{"formula": "CdNi2GeO5", "sg": "No. 129", "xc": "PBE+U", "volume [Å³/atom]": 12.1}
{"formula": "HfZrO4", "sg": "No. 88", "case": "uniaxial [001] strain of +1%", "xc": "SevenNet-l3i5 (machine-learned potential)", "volume [Å³/atom]": 11.6}
{"formula": "RuPdZnPb", "sg": "No. 99", "case": "+1.6% biaxial strain parallel to (001)", "xc": "GGA-PBE", "volume [Å³/atom]": 17.4}
{"formula": "PdBrCl", "sg": "No. 9", "xc": "rev-vdW-DF2", "volume [Å³/atom]": 25.2}
{"formula": "Sr2TiBiO6", "sg": "No. 225", "xc": "GGA-PBEsol", "volume [Å³/atom]": 13.9}
{"formula": "MgCdSSe", "sg": "R3m", "case": "+2.4% uniaxial strain along [0001]", "xc": "PET-OMat-S (machine-learned potential)", "volume [Å³/atom]": 26.8}
{"formula": "B1 HfN", "case": "P = 8 GPa", "xc": "CHGNet 0.3.0 (machine-learned potential)", "volume [Å³/atom]": 11.3, "experiment": "HfN (Fm-3m) at ambient pressure: volume 11.53 Å³/atom (diffraction)"}
{"formula": "1T-TaS2", "sg": "No. 164", "case": "uniaxial [1-100] strain of -1%", "xc": "DFT-LDA", "volume [Å³/atom]": 17.6, "experiment": "unstrained TaS2 (Fmm2): volume 35.06 Å³/atom (diffraction)"}
{"formula": "MoPBr", "sg": "P-6m2", "xc": "PBE+D3(BJ)", "volume [Å³/atom]": 17.8}
{"formula": "Zr5CN4", "sg": "No. 12", "case": "+1% biaxial strain parallel to (100)", "xc": "MACE-MPA-0 (machine-learned potential)", "volume [Å³/atom]": 12.5}
{"formula": "In4AlP3As2", "sg": "No. 160", "case": "-0.8% biaxial strain parallel to (0001)", "xc": "MACE-MPA-0 (machine-learned potential)", "volume [Å³/atom]": 26.2}
{"formula": "beta-CoAl", "xc": "GGA-PBEsol", "volume [Å³/atom]": 11.2}
{"formula": "ruarsite (RuAsS)", "sg": "P21/c", "xc": "GGA-PBEsol", "volume [Å³/atom]": 15.9}
{"formula": "KFe2S6", "sg": "No. 227", "case": "P = 4 GPa", "xc": "GGA-PBE", "remark": "not the ground state", "volume [Å³/atom]": 19.0}
{"formula": "NbSi4C4Sn", "sg": "No. 44", "xc": "GGA-PBE", "volume [Å³/atom]": 13.4}
{"formula": "KCoNiIn9", "sg": "No. 187", "xc": "GGA-PBE", "volume [Å³/atom]": 24.7}
{"formula": "Cs2HgS2", "sg": "No. 55", "xc": "DFT-LDA", "volume [Å³/atom]": 32.9}
{"formula": "face-centered cubic Ta", "xc": "rSCAN", "volume [Å³/atom]": 18.6, "experiment": "Ta (P-421m): volume 18.44 Å³/atom (295 K, diffraction)"}
{"formula": "MgZnO2", "sg": "No. 156", "case": "+3.6% biaxial strain parallel to (0001)", "xc": "GGA-PBE", "volume [Å³/atom]": 12.6}
{"formula": "2H-BaMnO3", "sg": "P63/mmc", "xc": "GGA-PBEsol", "remark": "not the ground state", "volume [Å³/atom]": 13.5, "experiment": "volume 13.54 Å³/atom (diffraction)"}
{"formula": "CuCrSe2", "sg": "R-3m", "xc": "PET-OMat-S (machine-learned potential)", "volume [Å³/atom]": 17.8, "experiment": "CuCrSe2 (R3m): volume 18.89 Å³/atom (diffraction)"}
{"formula": "TaNbCr4", "sg": "No. 216", "case": "-2% biaxial strain parallel to (001)", "xc": "GGA-PBEsol", "volume [Å³/atom]": 13.2}
{"formula": "HfSiC2", "sg": "R3m", "xc": "r2SCAN meta-GGA", "volume [Å³/atom]": 13.1}
{"formula": "YNbO4", "sg": "No. 115", "xc": "GGA-PBE", "volume [Å³/atom]": 11.7, "experiment": "YNbO4 (C2/c): volume 12.36 Å³/atom (diffraction)"}